compound	space group	method	computed band gap [eV]	experiment
Cr7OsN16	Pm	hybrid DFT (HSE06)	0.00	-
chalcopyrite MgSiAs2	I-42d	hybrid DFT (HSE06)	1.78	band gap = 1.83 eV